Computed values

r²SCAN gives Hf2AuN [Cmcm] an average volume per atom of 15.5 Å³/atom.
r²SCAN gives Y2Fe2RhIr2B4 [Fmmm] an average volume per atom of 13.4 Å³/atom.
r²SCAN gives Ta2NbGe6 [C222] an average volume per atom of 16.1 Å³/atom.
r²SCAN predicts that AlZr4N2S [P-6m2] has an average volume per atom of 15.7 Å³/atom.
r2SCAN+U gives Ce7BBr12 [R-3] an average volume per atom of 34.4 Å³/atom.
r²SCAN predicts that Ta3CAs [Cmcm] has an average volume per atom of 14.7 Å³/atom.
r2SCAN+rVV10 predicts that Rb3AuCl2 [I4/mmm] has an average volume per atom of 36.7 Å³/atom.
r2SCAN+rVV10 gives C3H4BN2Cl3 [P-1] an average volume per atom of 13.0 Å³/atom. Experiment gives it a volume of 13.41 Å³/atom (173 K, diffraction).
r²SCAN predicts that Au5Ge [C2] has an average volume per atom of 17.6 Å³/atom.
r²SCAN gives Ba2IrAuZn6 [Fm-3m] an average volume per atom of 23.6 Å³/atom.
r²SCAN gives Mo3Mn3B8 [Pmm2] an average volume per atom of 8.9 Å³/atom.
r²SCAN predicts that YbRhIn4 [Pmma] has an average volume per atom of 22.6 Å³/atom.
r2SCAN+U gives Na2PbNiF6 [C2/m] an average volume per atom of 14.3 Å³/atom.
r²SCAN gives LaPdPt [Cmcm] an average volume per atom of 21.0 Å³/atom.
r2SCAN+rVV10 gives La4P3F [Cmmm] an average volume per atom of 25.5 Å³/atom.
r²SCAN predicts that LaScPt2Ge2 [P-3m1] has an average volume per atom of 19.9 Å³/atom.